DFT results

Rh₃Fe₂Si (space group P3̄m1), double counting: fixed, bands: r2scan, kelvin: 600 by r²SCAN+DMFT at 600 K with a fixed double counting -> magnetic-ion character at the poorer band edge in DMFT, set to 0 if gapless or if a wide band determines the gap 0.00 %, DMFT average long-lived local moment per Fe atom 2.80 μB
TaRhZn (space group P4/nmm) by DFT (r2SCAN) -> mass density 12.83 g/cm3, E_compound − E_competing phases 10 meV per atom, cohesive energy Ec 5.43 eV atom⁻¹, D(EF) 0.51 per eV per atom
MoCu₂O₅ (space group P1̄) by r²SCAN+U -> calculated minimum direct energy gap 0.61 eV
Fe₆TaZr₂ (space group R3̄m) by DFT (r2SCAN) -> calculated band gap 0.00 eV
CaBaSi (space group P6̄2m) by r²SCAN+rVV10 -> total magnetic moment per atom 0.00 Bohr magnetons per atom
rhombohedral Cr₂S₃ by a test of r²SCAN's magnetic order (no splitting calculated) -> average altermagnetic spin splitting (HSE06) 0.000 eV
BaCaB4C4 (space group P2/c) by the RPA on formation and cohesion (on r²SCAN's orbitals) -> atomisation energy per atom within the random phase approximation (RPA) 5.72 eV atom⁻¹, RPA-calculated E_form -0.31 eV atom⁻¹
orthorhombic antiperovskite Ca₃SiO (space group Pnma) by hybrid DFT (HSE06) -> calculated band gap 0.61 eV; vs measured: band gap = 0.87 eV (powder, diffuse reflectance)